Computed values

1. InSnSb2 (space group R-3m, no. 166), Mg at the In position (Mg_In), 1/7 substitution: SOGGA density of states within about 0.4 eV of the Fermi level 0.539 states/eV per atom
2. Mg2MnAu9 (space group P4/mmm): r²SCAN density of states within about 0.4 eV of the Fermi level 0.289 states/eV per atom, spin polarisation near the Fermi level -11.65 %, largest spin moment on one atom 4.479 μB
3. PtAuAgZn (space group P4mm, no. 99): HSE density of states within about 0.4 eV of the Fermi level 0.236 states/eV per atom
4. ordered Sc3Ga0.25Al0.75 (space group P4/mmm, no. 123), neutral vacant Sc site (Va_Sc) (site 3 of 5), 32-atom simulation cell: r²SCAN density of states within about 0.4 eV of the Fermi level 1.238 states/eV per atom
5. Ba2Zn3In4Sn (space group P-4m2, no. 115), Sr at the Ba position (Sr_Ba), 10% Sr-doped: HSE density of states within about 0.4 eV of the Fermi level 0.341 states/eV per atom
6. LuCu6O8 (space group I4/mmm), N substituting for O, 1 in 16: HSE density of states within about 0.4 eV of the Fermi level 0.314 states/eV per atom
7. ordered Ir3In0.5Al0.5 (space group P4/mmm, no. 123), Co at the Ir position (Co_Ir) (next to 4 In and 8 Ir), 1/24 substitution: GGA-PBEsol density of states within about 0.4 eV of the Fermi level 0.994 states/eV per atom, spin polarisation near the Fermi level -3.93 %, net spin moment of the cell 1.071 μB, largest spin moment on one atom 0.985 μB
8. ZnV2O4 (space group P3m1, no. 156): GGA-PBEsol density of states within about 0.4 eV of the Fermi level 0.592 states/eV per atom, spin polarisation near the Fermi level 69.55 %, largest spin moment on one atom 1.626 μB; vs experimental value: ZnV2O4 (Fd-3m): ordered moment 0.65 μB (for V, in the slightly tetragonal phase below 51 K, at 1.8 K, by neutron diffraction, on a powder)
9. L12 Ni3Fe (space group Pm-3m): HSE density of states within about 0.4 eV of the Fermi level 0.211 states/eV per atom, spin polarisation near the Fermi level 3.69 %, largest spin moment on one atom 3.569 μB; vs experimental value: ordered moment 2.97 μB (Cu3Au type, for Fe, ordered, neutron diffraction)
10. Ba3Ga2Ge2 (space group Immm, no. 71), Pb at the Ga position (Pb_Ga), 1/10 substitution: GGA-PBEsol density of states within about 0.4 eV of the Fermi level 0.465 states/eV per atom
11. SrMg2Y (space group P4/mmm, no. 123): DFT-LDA density of states within about 0.4 eV of the Fermi level 0.993 states/eV per atom
12. HfNb2V3N6 (space group P3m1, no. 156), Sb at the Nb position (Sb_Nb) (site 2 of 2), 1/8 substitution: mBEEF density of states within about 0.4 eV of the Fermi level 0.385 states/eV per atom
13. Nb5BGe3 (space group P63/mcm), Sb substituting for Ge, 8.33% Sb: GGA-PBEsol density of states within about 0.4 eV of the Fermi level 0.504 states/eV per atom
14. Ag4Zn3 (space group P6/mmm, no. 191), Au at the Ag position (Au_Ag) (14-fold site), 6.25% Au-doped: vdW-DF-C09 (remark: doubtful: the cells may differ in a second way, such as a distortion that only some of them made, so their differences needn't come from the stated change) density of states within about 0.4 eV of the Fermi level 0.302 states/eV per atom
15. InAlTe3 (space group R3m, no. 160), Sn at the Al position (Sn_Al), 1/7 substitution: mBEEF density of states within about 0.4 eV of the Fermi level 0.254 states/eV per atom
16. Sc2AuAl3 (space group R-3m, no. 166): rev-vdW-DF2 density of states within about 0.4 eV of the Fermi level 0.720 states/eV per atom
17. Ta2Pd9Au (space group P4/mmm, no. 123): vdW-DF3-opt1 density of states within about 0.4 eV of the Fermi level 0.308 states/eV per atom
18. CrCu7 (space group Fm-3m, no. 225): r²SCAN density of states within about 0.4 eV of the Fermi level 0.323 states/eV per atom, spin polarisation near the Fermi level -9.49 %, largest spin moment on one atom 3.563 μB
19. Sr2Cu3Se2O2 (space group I4/mmm), neutral Se vacancy, 36-atom cell: GGA-PBEsol (remark: doubtful: a missing or small moment may come from starting with too little spin, or none) density of states within about 0.4 eV of the Fermi level 0.286 states/eV per atom
20. L12 CrPt3 (space group Pm-3m, no. 221), Re at the Cr position (Re_Cr), 1/8 substitution: HSE density of states within about 0.4 eV of the Fermi level 0.726 states/eV per atom, spin polarisation near the Fermi level 33.79 %, net spin moment of the cell 25.04 μB, largest spin moment on one atom 3.703 μB
21. rocksalt neptunium arsenide, Ge at the As position (Ge_As), 1/16 substitution: DFT-LDA density of states within about 0.4 eV of the Fermi level 3.332 states/eV per atom, spin polarisation near the Fermi level 89.41 %, net spin moment of the cell 59.67 μB, largest spin moment on one atom 3.340 μB
22. TaW2B4 (space group Immm, no. 71): r²SCAN density of states within about 0.4 eV of the Fermi level 0.298 states/eV per atom
23. Sc2SbBi (space group Pbcm, no. 57): r²SCAN density of states within about 0.4 eV of the Fermi level 0.242 states/eV per atom
24. pentaniobium trisilicide (space group Fmmm, no. 69), Y at the Nb position (Y_Nb) (site 3 of 3), 1/20 substitution: optB86b-vdW density of states within about 0.4 eV of the Fermi level 0.410 states/eV per atom